{"compound": "monoclinic CdClI", "space_group": "#11", "system": "+3.6% strain applied along the [001] axis", "method": "LDA", "remark": "doubtful", "reciprocal of the direction-averaged inverse hole effective mass [m₀]": 0.681}
{"compound": "orthorhombic TiPtSi2", "space_group": "#47", "method": "PBEsol", "density of states N(E) averaged over approximately EF ± 0.2 eV [states/eV per atom]": 0.544, "Fermi velocity averaged over the Fermi surface [10⁵ m/s]": 4.472}
{"compound": "orthorhombic CBrN", "space_group": "#44", "method": "HSE03", "calculated minimum direct band gap [eV]": 6.250, "reciprocal of the direction-averaged inverse hole effective mass [m₀]": 1.447}
{"compound": "Fe2In3", "space_group": "P-3m1", "system": "+2% biaxial strain in the (0001) plane", "method": "PBEsol", "lattice parameter a [Å]": 4.523, "c-axis lattice parameter [Å]": 5.309, "D_calc [g/cm^3]": 8.052, "mean nearest-neighbor separation [Å]": 2.575, "shortest center-to-vertex distance in the In coordination polyhedron [Å]": 2.553, "largest In–ligand distance in the first coordination shell [Å]": 3.296}
{"compound": "SrCa2Sc4O9", "space_group": "R32", "method": "MACE-MPA-0+D3(BJ) (machine-learned potential)", "arithmetic mean of the Voigt and Reuss shear moduli [GPa]": 59.54, "Young's modulus (Voigt–Reuss–Hill average) [GPa]": 155.1, "single-crystal elastic constant C11 [GPa]": 233.2, "single-crystal elastic constant C12 [GPa]": 97.83, "single-crystal elastic constant C13 [GPa]": 57.27, "single-crystal elastic constant C33 [GPa]": 284.9}
{"compound": "cubic As4GeS8", "space_group": "#216", "system": "at p = 3 GPa", "method": "vdW-DF3-opt2", "V/N [A^3/atom]": 21.2}
{"compound": "orthorhombic Nb11Ru", "space_group": "#71", "method": "r2SCAN", "lattice parameter a [Å]": 4.671, "unit cell dimension b [Å]": 6.556, "c-axis lattice parameter [Å]": 13.72, "D_calc [g/cm^3]": 8.877, "mean nearest-neighbor separation [Å]": 2.787}
{"compound": "β-HgS", "space_group": "F-43m", "experiment": "volume = 25.05 Å³/atom (diffraction)", "method": "Stillinger-Weber (force field)", "V/N [A^3/atom]": 25.1}
{"compound": "cubic ZrCoCu4", "space_group": "#216", "method": "MS1", "calculated band gap [eV]": 0.00}
{"compound": "NiSi", "space_group": "Pmmn", "method": "optB86b-vdW", "density of states N(E) averaged over approximately EF ± 0.2 eV [states/eV per atom]": 0.288, "Fermi velocity averaged over the Fermi surface [10⁵ m/s]": 5.872}
{"compound": "phenanthrene (C14H10)", "method": "r2SCAN+D3(BJ)", "reciprocal of the direction-averaged inverse hole effective mass [m₀]": 2.073}
{"compound": "Rb2TeSeS4", "space_group": "P1", "system": "+1.2% uniaxial strain along [001]", "method": "HSE03+SOC", "calculated minimum direct band gap [eV]": 1.826}